Simulation summary

[r2SCAN] ordered In₀.₅Al₀.₅As in Pna2₁: volume = 25.4 Å³ per atom
[r2SCAN] Zn8Hf9N18 in P3m1: volume = 12.4 Å³ per atom
[r2SCAN+rVV10] Cd17Te2 in P321: volume = 24.6 Å³ per atom
[r2SCAN] KTlTiO₃ (potassium thallium titanium oxide) in Pbcm: volume = 16.4 Å³ per atom
[r2SCAN+rVV10] Zn₄S₃Cl₂ in I4̄m2: volume = 20.9 Å³ per atom
[r2SCAN] Ti₃Os₂C₂ (titanium osmium carbide) in R3̄m: volume = 12.2 Å³ per atom
[r2SCAN+rVV10] RaCu₂TiS₄ (radium copper titanium sulfide) in Ama2: volume = 22.2 Å³ per atom
[r2SCAN] Hg₄P₂Se₃ in P222₁: volume = 26.8 Å³ per atom
[r2SCAN+rVV10] ordered Rb₀.₅Na₀.₅AlSe₂ in C2: volume = 29.2 Å³ per atom
[r2SCANh] MgPdTeO₆ in P312: volume = 11.1 Å³ per atom
[HSE06] Tb₃BiO₇ (terbium bismuth oxide) in Cmcm: volume = 13.9 Å³ per atom
[r2SCAN+rVV10] dolomite-type SrSn(BO₃)₂ in R3̄: volume = 11.8 Å³ per atom; vs experimental value: volume = 11.82 Å³/atom (diffraction)
[r2SCAN+U] TaV₂O₆ (tantalum vanadium oxide) in P4₂/mnm: volume = 10.6 Å³ per atom
[HSEsol] Sc₂₄PoTe₁₂S₂₃ in Pmm2: volume = 24.6 Å³ per atom
[r2SCAN+rVV10] La-Ga compound La₂₁Ga₂₀ in Cmmm: volume = 28.5 Å³ per atom
[r2SCANh] La12AuTa3O28 in P2/m: volume = 14.9 Å³ per atom